We ran DFT-LDA on VRhSb (F-43m) (at 7.5 GPa) and found that its mean atomic volume is 17 Å^3/atom.
We ran GGA-PBEsol on AcScTeO6 (P312) and found that its mean atomic volume is 15 Å^3/atom.
We ran GGA-PBEsol on HfZr2Ag (Cmmm) and found that its mean atomic volume is 21 Å^3/atom.
We ran mBEEF on TiNi5P (P4/mmm) and found that its mean atomic volume is 11 Å^3/atom.
We ran GGA-PBEsol on NaAgCdGeSe4 (I-4) and found that its mean atomic volume is 27 Å^3/atom.
We ran r2SCAN meta-GGA on InAlP2 (P-4m2) (biaxially strained by +0.5% in the (110) plane) and found that its mean atomic volume is 23 Å^3/atom.
When TiNb (Pm-3m) is calculated with DFT-LDA, the mean atomic volume is 16 Å^3/atom.
When Hf5Cr (Cmmm) is calculated with r2SCAN meta-GGA, the mean atomic volume is 20 Å^3/atom.
We ran SCAN+rVV10 on MoCr7 (I4/mmm) (biaxially strained by +1% in the (001) plane) and found that its mean atomic volume is 12 Å^3/atom.
When Zr2MnCo6Sn3 (Immm) is calculated with GGA-PBEsol, the mean atomic volume is 14 Å^3/atom.
We ran r²SCAN+D4 on MgCd4O5 (I-4) and found that its mean atomic volume is 15 Å^3/atom.
We ran HSE06 hybrid DFT on Zn3CdSe4 (Amm2) and found that its mean atomic volume is 26 Å^3/atom.
When Li2Hg2TeSe (C2/m) is calculated with optPBE-vdW, the mean atomic volume is 27 Å^3/atom.
We ran DFT-LDA on CaAgYZn (P4mm) and found that its mean atomic volume is 22 Å^3/atom.
When L12 Pt3In (biaxially strained by -0.8% in the (111) plane) is calculated with HISS, the mean atomic volume is 16 Å^3/atom. Experiment gives unstrained Pt3In (Pm-3m) a volume of 15.86 Å³/atom (diffraction).
We ran PET-MAD-S 1.6 (machine-learned potential) on Ga4Al3NSb6 (R3m) and found that its mean atomic volume is 26 Å^3/atom.
When Ti3SeS (Cmcm) is calculated with GFN1-xTB (tight binding), the mean atomic volume is 18 Å^3/atom.
When AgCuGa2O4 (P-6m2) (at p = 1.5 GPa) is calculated with MACE-MPA-0 (machine-learned potential), the mean atomic volume is 12 Å^3/atom.
When Hf2ZnIn (P4/mmm) is calculated with r2SCAN meta-GGA, the mean atomic volume is 20 Å^3/atom.
We ran HISS on InB3P2Sb2 (P3m1) and found that its mean atomic volume is 18 Å^3/atom.
When titanium diselenide (Pbcn) is calculated with GFN1-xTB (tight binding) (remark: doubtful: it relaxed to a cell whose proportions differ from the given one's by over 8%), the mean atomic volume is 20 Å^3/atom. As measured, TiSe2 (P-3m1) has a volume of 21.80 Å³/atom (diffraction).
We ran vdW-DF2 on Ta2PdSb3 (P-4m2) and found that its mean atomic volume is 23 Å^3/atom.
When Ta6W4CuRh (I4/mmm) is calculated with GGA-PBEsol, the mean atomic volume is 16 Å^3/atom.
When Sc2Y (I4/mmm) is calculated with DFT-LDA, the mean atomic volume is 25 Å^3/atom.